Compound  Symmetry  System  Functional  Remark  Result  measured
tetragonal TaTiVMo5  I4mm  -  GGA-PBEsol  -  volume 15.2 Å³ per atom  -
triclinic C19H14F6N2  P-1  at 0.5 GPa  HSE06+D3  -  calculated band gap 2.64 eV  -
trigonal HfSn3S6Se2  P3m1  -  HSE03  -  calculated smallest direct gap 1.523 eV  -
Ruddlesden-Popper Sr2TiO4  -  +1.5% biaxial strain in the (001) plane, other dimensions held  mBJ  -  calculated band gap 2.87 eV  unstrained Sr2TiO4 (I4/mmm): band gap = 3.5 eV (powder, UV-Vis against BaSO4)
AgCu  P4/mmm  -1% uniaxial strain along [100]  PET-OMAD-S (machine-learned potential)  -  volume 14.0 Å³ per atom  -
monoclinic Ba3Sc2Bi4  C2/m  +1.5% biaxial strain in the (100) plane  GGA-PBEsol  doubtful: the gap is so narrow that the bands may be inverted  hole mass (harmonic mean over directions) 0.376 m_e  -
Ti2SiMoC4  P3m1  -  rMS-RPBEl  -  density of states within about 0.4 eV of the Fermi level 0.374 states/eV per atom  -
orthorhombic KAgF2  Pmma  -  PBEsol+D3  -  energy of formation -1.73 eV per atom  -
cubic CaSiO3 perovskite  -  -  rMGGAC  -  calculated band gap 5.34 eV  -
YAuOS  Cmme  -  r²SCAN  -  energy of formation -2.18 eV per atom  -
monoclinic Ag2PuCl6  C2/m  -  PET-OMat-S (machine-learned potential)  -  energy of formation -1.36 eV per atom  -
orthorhombic CaLuSi2  Amm2  -  r²SCAN+D3(BJ)  -  energy of formation -0.70 eV per atom  -
Mg4Zn4TeSSe6  Cm  -  PBE0  -  calculated band gap 3.02 eV  -
tetragonal CsCuBr3  I4/mmm  -  r²SCAN  -  lattice constant a 7.445 Å; lattice constant c 11.15 Å; density 4.687 g/cm³; mean distance to the nearest neighbour 2.640 Å  -
monoclinic Rb2Pt4SeS5  Cm  -  GGA-PBEsol  -  volume 24.3 Å³ per atom  -
cubic TiCu3  Pm-3m  -  r²SCAN  -  bulk modulus 139 GPa  -
tetragonal La3Pt2N3P2  I4/mmm  on the lattice of La3Ni2N3P2  GGA-PBEsol  -  density of states within about 0.2 eV of the Fermi level 0.347 states/eV per atom  -
tetragonal RaAgSF  P4/nmm  -  TASK  -  calculated smallest direct gap 2.496 eV  -
Sc3NbMn4  Pmmm  -  r²SCAN  -  density of states within about 0.2 eV of the Fermi level 1.031 states/eV per atom; spin polarisation near the Fermi level -43.91 %; largest spin moment on one atom 3.323 μB  -
monoclinic Ba2C2Cl  C2/c  -  r²SCAN  -  density of states within about 0.2 eV of the Fermi level 0.380 states/eV per atom  -
trigonal Ti4S6SeTe  P3m1  -  vdW-DF-cx  -  calculated band gap 0.00 eV  -
2H-BaNiO3  P63/mmc  +2% biaxial strain in the (11-20) plane  HSE06  -  calculated band gap 3.14 eV  -
rhombohedral Pb4Sn3Te7  R3m  -  r²SCAN  -  lattice constant a 4.571 Å; lattice constant c 78.48 Å; density 7.290 g/cm³; mean distance to the nearest neighbour 3.222 Å; shortest distance from Pb to its first shell of neighbours 3.254 Å; longest distance from Pb to its first shell of neighbours 3.269 Å  -
orthorhombic AgF2  Immm  +4.5% biaxial strain in the (010) plane, other dimensions held  r²SCAN+D3(BJ)  -  mean distance to the nearest neighbour 2.165 Å; shortest distance from Ag to its first shell of neighbours 2.165 Å; longest distance from Ag to its first shell of neighbours 2.165 Å  -